{"formula": "brucite Mg(OH)2", "sg": "P-3m1", "xc": "optB88-vdW", "volume per atom [Å³ per atom]": 8.2, "measured": "volume 8.20 Å³/atom (diffraction)"}
{"formula": "CuNb3O8", "sg": "No. 14", "xc": "DFT-r2SCAN", "volume per atom [Å³ per atom]": 11.6, "measured": "volume 11.67 Å³/atom (diffraction)"}
{"formula": "CdI2-type tin(IV) selenide", "xc": "r2SCAN+rVV10", "volume per atom [Å³ per atom]": 26.3, "measured": "volume 25.64 Å³/atom (diffraction)"}
{"formula": "3R-zirconium(II) chloride", "sg": "No. 160", "xc": "MS2", "volume per atom [Å³ per atom]": 23.1, "measured": "volume 21.33 Å³/atom (diffraction)"}